Computed values

Calculations on Al2GaP3 [I-4m2, tetragonal] (+2.4% strain applied along the [001] axis) with SOGGA11-X (remark: doubtful: the pseudopotential, basis or grid may have caused an error) yield a calculated smallest direct gap of 4.515 eV.

With hybrid DFT (HSE06), we obtain for Al5P3Sb2 [R3m] a calculated smallest direct gap of 1.317 eV.

With HISS, we obtain for Ga2In2BAs5 [I-4m2, tetragonal] a calculated smallest direct gap of 0.999 eV and a hole mass (harmonic mean over directions) of 0.147 m_e.

With LAK, we obtain for GaInPAs [Pmm2, orthorhombic] (constrained to the InAlPAs lattice) a calculated smallest direct gap of 0.956 eV.

Calculations on HfOSe [P4/nmm, tetragonal] (constrained to the HfOS lattice) with B1WC yield a calculated smallest direct gap of 1.318 eV.

Calculations on MgAg2GeTe4 [I-4, tetragonal] with AM05 yield a calculated smallest direct gap of 0.232 eV.

Calculations on ZnCaP [C2/m, monoclinic] (+2% strain applied along the [010] axis) with MS-PBEl yield a calculated smallest direct gap of 0.966 eV.

With HSEsol, we obtain for SnSi11 [P-4m2, tetragonal] (constrained to the GeSi11 lattice) a calculated smallest direct gap of 0.719 eV.

Calculations on GaInScN3 [P3m1, trigonal] (at p = 6 GPa) with SCAN0 yield a calculated smallest direct gap of 4.094 eV.

Calculations on HfPbO4 [Pmmm] (on the lattice of HfSnO4) with DFT (LDA) yield a calculated smallest direct gap of 1.073 eV.

Calculations on InGeSbSe4 [R3m] (+2.25% shear strain between [11-20] and [0001]) with r2SCANh yield a calculated smallest direct gap of 0.359 eV.

Calculations on CdAl2Se4 [I-42m] (on the lattice of CuAl2Se4) with hybrid DFT (HSE06) yield a calculated smallest direct gap of 2.997 eV. As measured, unstrained CdAl2Se4 (I-4) has a band gap of 3.07 eV (single crystal, 85 K, transmittance and reflectance).